Computed values

crystal & symmetry & theory & remark & result & measured \\
\hline
cubic BaTiO3 & Pm-3m & DFT (r2SCAN) & - & enthalpy of formation -3.40 eV atom⁻¹ & BaTiO3 (P4mm): formation enthalpy = -1659.8 kJ/mol (298 K) \\
CrB-type ThPt & - & DFT-PBE & - & enthalpy of formation -1.21 eV atom⁻¹ & - \\
calcium diboride & No. 191 & DFT-PBE & - & net spin moment 0.00 μB per atom & - \\
AlTeI & No. 166 & r2SCAN+rVV10 & - & theoretical density 4.41 g/cc; cohesive energy 3.21 eV atom⁻¹ & - \\
NaCaAs & P4/nmm & DFT (r2SCAN) & - & net spin moment 0.00 μB per atom & - \\
CaAuSn & No. 216 & DFT (r2SCAN) & - & net spin moment 0.00 μB per atom & - \\
ZnGa2Sn2S8 & No. 81 & r2SCAN+rVV10 & - & enthalpy of formation -0.64 eV atom⁻¹ & - \\
CuScO2 doped to 10^18 cm⁻³ with calcium, grown at 1100 °C in 10^−1 bar of hydrogen with anion and copper shares of 0 and 1 respectively, and subsequently annealed at 400 °C & - & VASP (PBEsol with hybrid band edges) & hydrogen from H2 or its compound with the anion, whichever gives it the lower chemical potential; in holes, at the solubility limit & log10 of the maximum achievable doping in cm⁻³ 18.57 & - \\
HfSeS(100) & No. 87 & r2SCAN+rVV10 & - & ionisation energy 6.46 eV & - \\
HfN-gated stack (high-k: 2.4 nm HfO2, IL: 0.5 nm SiO2) with the O plane co-doped with 2 C and 1 N & - & Tsu-Esaki tunnelling with the PBEsol/HSE06 barrier and PBEsol band mass & - & log10 gate leakage -4.85 A/cm² & - \\
BaSbO2I & Cmcm & hybrid DFT (HSE06) & - & theoretical electronic band gap 3.58 eV & - \\
KVO3·H2O & No. 62 & DFT (r2SCAN) & - & self-trapping energy EST for electrons 1.01 eV; electron polaron level depth (E_CBM − ε_pol) 2.17 eV; depth of the self-trapped electron level on V 2.17 eV & - \\
GdMnSi & No. 129 & DFT (r2SCAN) & - & theoretical density 6.74 g/cc; energy relative to competing phases -37 meV atom⁻¹; cohesive energy 4.63 eV atom⁻¹; electronic DOS g(EF) 0.37 per eV per atom & - \\
K3YSi2O7 & P63/mmc & DFT (r2SCAN) & - & mean atomic volume 15.7 Å³/atom & - \\
strontium fluoroiodide & No. 129 & PBEsol ΔSCF, scaled to measurement & - & first 4f-to-5d absorption energy E_abs of Ce(III) 3.75 eV; Ce³⁺ 5d → 4f emission band position 3.61 eV & - \\
NaPd3H2(11-20) & No. 164 & r2SCAN+rVV10 & - & work function φ 4.18 eV & - \\
Sr3Ir4Sn4(111) & No. 217 & r2SCAN+rVV10 & - & surface energy γ 1.37 J/m² & - \\
SiMe3(NMe2), 380 °C & - & B3LYP-D3(BJ) energies with OrbMol vibrations in transition-state theory & - & common logarithm of the selectivity for the oxide surface 6.73 & - \\
copper alloyed with 0.11% titanium (Σ5(100) twist GBs, grain size d = 120 nm) & - & VASP (PBEsol) with Borisov's relation & - & host-metal activation energy in the covered boundary 1.00 eV; solute concentration in the grain interior 0.086 at%; energy of the segregated relative to the unsegregated state -0.386 eV; log₁₀(τ/h) 2.55 & - \\
GaP with 2×10¹⁶ cm⁻³ Zn at +0.6% strain & - & VASP (PBEsol) & the next with an even envelope & next-level splitting 31.7 meV & - \\
(111) C face of zinc-blende SiC strained by +2.6% with CCH, CN and hydrogen each occupying a third of the surface sites & - & hybrid DFT (HSE06) & - & electron affinity (E_vac − EC) 5.49 eV & - \\
trigonal BaSi2 & P-3m1 & DFT-PBE & - & mean atomic volume 25.5 Å³/atom & volume = 25.20 Å³/atom (diffraction) \\
IrGaGe3 & P3121 & DFT (r2SCAN) & - & mean atomic volume 17.4 Å³/atom & - \\
1.4 µm of Al3InP4, doped to 3e16 cm⁻³ & - & golden-rule ionisation rates on PBE orbitals with energies matched to HSE06 & - & Eth for electron-initiated impact ionization 3.80 eV & - \\